Calculated properties

Y2S2Se [R-3m]
functional: HSE06+D3(BJ)
highest zone-center phonon frequency of the computed cell: 311.4 cm^-1

cubic Cu3AuSn4Sb4 [P-43m, no. 215]
functional: GGA-PBEsol
remark: doubtful
highest zone-center phonon frequency of the computed cell: 139.2 cm^-1

orthorhombic Rb2SnBrCl3I2 [Fmm2, no. 42]
functional: SevenNet-0 (machine-learned potential)
highest zone-center phonon frequency of the computed cell: 263.3 cm^-1

monoclinic ordered K0.5Na0.5ZrO3 [Cm, no. 8]
functional: SevenNet-0 (machine-learned potential)
highest zone-center phonon frequency of the computed cell: 844.9 cm^-1

orthorhombic BaMgCdGe2 [F222, no. 22]
functional: PET-OMat-S (machine-learned potential)
highest zone-center phonon frequency of the computed cell: 218.8 cm^-1
excess enthalpy over a mechanical mixture of I4/mmm BaMg2Ge2 and I4/mmm BaCd2Ge2: -3.283 meV per atom

tetragonal NaMnSb [P4/nmm, no. 129], uniaxial [100] strain of -0.5%
functional: GGA-PBEsol
highest zone-center phonon frequency of the computed cell: 203.6 cm^-1
maximum atom-resolved spin moment: 3.889 μB
strain energy per atom: 0.098 meV per atom
uniaxial stress (+ tensile, − compressive): -0.253 GPa
experimental value: unstrained NaMnSb (P4/nmm): ordered moment = 4.08 μB (powder, for Mn, 24 K, neutron diffraction)

K6F4BrCl [C2/m]
functional: r²SCAN
highest zone-center phonon frequency of the computed cell: 242.4 cm^-1
excess enthalpy over a mechanical mixture of Immm K3F2Br and Immm K3F2Cl: 2.040 meV per atom

cubic AlAsO4 [Fd-3m, no. 227]
functional: HSE
highest zone-center phonon frequency of the computed cell: 1039 cm^-1

cubic ordered Ba0.5Sr0.5TiO3 [Fm-3m, no. 225]
functional: r²SCAN+D3(BJ)-ATM
highest zone-center phonon frequency of the computed cell: 800.2 cm^-1

monoclinic K2GaCoO4 [Pm, no. 6]
functional: HSE
highest zone-center phonon frequency of the computed cell: 690.0 cm^-1
maximum atom-resolved spin moment: 1.802 μB

cubic Li3Bi [Fm-3m]
functional: GGA-PBEsol
highest zone-center phonon frequency of the computed cell: 371.4 cm^-1

orthorhombic RhNiMgIn [Pmmm, no. 47]
functional: MACE-MPA-0 (machine-learned potential)
highest zone-center phonon frequency of the computed cell: 292.9 cm^-1